Simulation summary

Q: What does DFT-r2SCAN give for SrMgAu4Sn2 [R-3m]?
A: The imaginary part of the dielectric constant due to interband transitions at 3 eV is 12 and the imaginary part of the dielectric constant due to interband transitions at 5 eV is 4.2.

Task: estimate the DFT-r2SCAN result for TaNbPt₂ [Cmmm].
Answer: plasma energy 6.33 eV, vF,rms 6.85 ×10⁵ m/s, bulk resistivity × electron mean free path 9.00 ×10⁻¹⁶ Ω m², plasma frequency along the direction where it is lowest 6.18 eV, largest principal plasma frequency 6.57 eV and best-axis ρλ 8.36 ×10⁻¹⁶ Ω m²

Q: What does r2SCAN+rVV10 give for La2Ni2Te [P-6m2]?
A: The average QTAIM atomic volume of La is 23.2 Å^3, the average QTAIM atomic volume of Ni is 19.0 Å^3 and the average QTAIM atomic volume of Te is 40.2 Å^3.

Q: What does r2SCAN+rVV10 give for Y₃Bi₂Te [P3̄m1]?
A: The real part ε1 of the complex permittivity for 633 nm light is 11 and the ε2 at 633 nm is 8.4.

Task: estimate the DFT-r2SCAN result for Y2SiSe [I41/amd].
Answer: nearest-neighbour bond length d(Y–Si) 2.87 Å and nearest-neighbour bond length d(Y–Se) 2.91 Å

Q: What does r2SCAN+rVV10 shifted to the HSE06 gap give for ZnIn2TeSe3 [P1]?
A: The principal index of refraction at λ = 589 nm with vibration direction 41° from c is 3.05, the index of refraction at 589 nm along a principal axis tilted 37° from a is 3.07 and the refractive index at 589 nm for light polarized at 24° to b is 3.12.

Task: estimate the r2SCAN+rVV10 result for Tl₂HfI₅Br [I4mm].
Answer: in-plane electron effective mass m*ab 0.71 m_0 and electron mass parallel to the c-axis 5.2 m_0

Task: estimate the DFT-r2SCAN result for Pd₃Cu₃Au₂ [Pmmm].
Answer: avg. Bader charge (Pd) -0.11 e, avg. Bader charge (Cu) 0.34 e and avg. Bader charge (Au) -0.34 e

Q: What does r2SCAN shifted to the HSE06 gap give for SrRh₂O₆ [P3̄1m]?
A: The calculated absorption onset energy minus bandgap is 0.05 eV, the E_onset (direct absorption, α = 10/μm) is 1.15 eV, the direct absorption coefficient at 589 nm is 53 per μm and the theoretical maximum power conversion efficiency of a 0.5 μm thick solar cell from direct absorption is 31.3 %.

Task: estimate the DFT-r2SCAN result for TiTa₄Nb₄ [I4/mmm].
Answer: stiffness coefficient c11 243 GPa, stiffness coefficient c12 148 GPa, stiffness coefficient c13 142 GPa, stiffness coefficient c33 238 GPa, stiffness coefficient c44 43.2 GPa and stiffness coefficient c66 35.1 GPa

Task: estimate the DFT-r2SCAN result for Sc₂RuInC [P4/mmm].
Answer: imaginary part of the dielectric constant due to interband transitions at 3 eV 13 and imaginary part of the dielectric constant due to interband transitions at 5 eV 8.6

Q: What does DFT-r2SCAN give for LaAu2Ga [P63/mmc]?
A: The 4s-projected electron count per Ga site in the occupied bands is 1.4, the Ga 4s-band center vs. EF (occupied states) is -6.39 eV, the 4p-projected electron count per Ga site in the occupied bands is 2.3 and the Ga 4p-band center vs. EF (occupied states) is -2.85 eV.

Q: What does DFT-r2SCAN give for Sc₁₀Sb₃Te₃ [P6̄2m]?
A: The 5s-projected electron count per Te site in the occupied bands is 1.7, the Te 5s-band center vs. EF (occupied states) is -13.12 eV, the 5p-projected electron count per Te site in the occupied bands is 4.5 and the Te 5p-band center vs. EF (occupied states) is -4.89 eV.

Q: What does r2SCAN+rVV10 give for Ba₃Bi₄ [Cmcm]?
A: The plasma energy is 1.13 eV, the vF,rms is 3.15 ×10⁵ m/s, the bulk resistivity × electron mean free path is 129 ×10⁻¹⁶ Ω m², the plasma frequency along the direction where it is lowest is 0.68 eV, the largest principal plasma frequency is 1.33 eV and the best-axis ρλ is 97.7 ×10⁻¹⁶ Ω m².

Q: What does r2SCAN+U+rVV10 give for KAgFeCl5 [C2/c]?
A: The electron effective mass m* is 27.00 m_0.

Task: estimate the r2SCAN+U+rVV10 result for C₂H₁₈MnN₂O₁₂S₂ [P1̄].
Answer: effective mass of holes at 8° to the b-axis 18 m_0

Q: What does DFT-r2SCAN give for Sr₂Ir₄GaSn₃ [P4̄m2]?
A: The real part ε1 of the complex permittivity for 633 nm light is -3.5 and the ε2 at 633 nm is 17.

Task: estimate the DFT-r2SCAN result for CoTe₂ [Pa3̄].
Answer: stiffness coefficient c11 140 GPa, stiffness coefficient c12 37.0 GPa and stiffness coefficient c44 48.7 GPa

Q: What does r2SCAN+rVV10 give for 121Sb Mössbauer spectroscopy of Rb₃Sb₂I₆Cl₃ [P3̄m1]?
A: The Sb Mössbauer isomer shift with respect to InSb is -8.21 mm/s, the e²qQ for Sb is 2.08 mm/s, the zz component of the Sb electric-field-gradient tensor in its principal axis system is -4.74 ×10²¹ V/m² and the electric field gradient asymmetry η at the antimony nucleus is 0.00.

In experiments on Ca5(PO4)3F (P63/m), the longitudinal speed of sound is 6.8 km/s (fluorapatite, isotropic polycrystalline average), the transverse speed of sound is 3.81 km/s (fluorapatite, isotropic polycrystal average) and the Debye temperature is 550 K (calorimetric, low-temperature heat capacity).
Q: What does DFT-r2SCAN give for apatite Ca₅(PO₄)₃F?
A: The B/G ratio is 2.12, the speed of longitudinal sound waves is 6.93 km s⁻¹, the transverse elastic wave velocity vt is 3.73 km s⁻¹, the average elastic wave velocity vm is 4.16 km s⁻¹, the θD is 535 K and the minimum lattice thermal conductivity κ_min is 1.5 W/mK.

Q: What does r2SCAN+rVV10 give for CsPbRuBr₆ [C2]?
A: The centre of gravity of the occupied Ru 4d states with respect to the top of the valence band is -2.26 eV, the 4p-projected electron count per Br site in the occupied bands is 5.4 and the centre of gravity of the occupied Br 4p states with respect to the top of the valence band is -2.84 eV.

Q: What does DFT-r2SCAN give for Tl₂Zn₃TcF₁₂ [R3̄m]?
A: The Js is 0.12 T.

Task: estimate the r2SCAN+U result for Ni3Sn2V(PO4)6 [R3].
Answer: 3d-projected electron count per Ni site in the occupied bands 8.2, centre of gravity of the occupied Ni 3d states with respect to the top of the valence band -2.29 eV, 5s-projected electron count per Sn site in the occupied bands 0.7, centre of gravity of the occupied Sn 5s states with respect to the top of the valence band -8.68 eV, 5p-projected electron count per Sn site in the occupied bands 0.9 and centre of gravity of the occupied Sn 5p states with respect to the top of the valence band -6.51 eV

Task: estimate the DFT-r2SCAN result for Sr2PtAgN [P4/mmm].
Answer: partial DOS of Sr 4d states at EF per eV and Sr atom 0.35, partial DOS of Pt 5d states at EF per eV and Pt atom 0.29, partial DOS of Ag 4d states at EF per eV and Ag atom 0.014 and partial DOS of N 2p states at EF per eV and N atom 0.26

Q: What does r2SCAN+rVV10 give for Cs₃TlSe₃ [C2/m]?
A: The average QTAIM atomic volume of Cs is 40.9 Å^3, the average QTAIM atomic volume of Tl is 26.1 Å^3 and the average QTAIM atomic volume of Se is 44.5 Å^3.

Q: What does r2SCAN+U+rVV10 give for Ti3SIBr6 [P3m1]?
A: The ab-plane hole mass is 4.7 m_0 and the mh* (∥ c) is 4.3 m_0.

Task: estimate the DFT-r2SCAN result for Fe₆IrGe [P4/mmm].
Answer: zz component of the Ge electric-field-gradient tensor in its principal axis system 1.12 ×10²¹ V/m², electric field gradient asymmetry η at the germanium nucleus 0.00, Ge quadrupolar coupling constant CQ (absolute value) 5.30 MHz and highest-frequency Ge NQR line 0.883 MHz

Task: estimate the r2SCAN+rVV10 result for SrAs₂ [P2₁/m].
Answer: shortest As–As distance 2.51 Å and nearest-neighbour bond length d(Sr–As) 3.16 Å

Task: estimate the DFT-HSE06 result for Li₂LaCeF₈ [I4̄].
Answer: calculated bandgap 4.87 eV

Task: estimate the r2SCAN+rVV10 result for BiMn4Se8 [R-3m].
Answer: plasma energy 1.97 eV, vF,rms 3.39 ×10⁵ m/s, bulk resistivity × electron mean free path 46.1 ×10⁻¹⁶ Ω m², plasma frequency along the direction where it is lowest 1.72 eV, largest principal plasma frequency 2.08 eV and best-axis ρλ 40.8 ×10⁻¹⁶ Ω m²

Q: What does DFT-r2SCAN give for WFeGe [F4̄3m]?
A: The 5d-projected electron count per W site in the occupied bands is 4.9, the centre of gravity of the occupied W 5d states with respect to the top of the valence band is -2.57 eV, the 3d-projected electron count per Fe site in the occupied bands is 7.0, the centre of gravity of the occupied Fe 3d states with respect to the top of the valence band is -1.81 eV, the 4s-projected electron count per Ge site in the occupied bands is 1.3 and the centre of gravity of the occupied Ge 4s states with respect to the top of the valence band is -9.40 eV.

Q: What does DFT-r2SCAN give for La₂YC₆ [C2/m]?
A: The unscreened free-electron (Drude) plasma energy is 5.68 eV, the lowest unscreened intraband plasma energy over electric-field directions is 5.15 eV, the energy of the lowest plasmon mode is 2.87 eV, the width of the transparency window above the plasmon is 0.02 eV, the −ε1/ε2 at 633 nm is 4.8 and the percentage of solar radiation absorbed by an opaque slab is 25 %.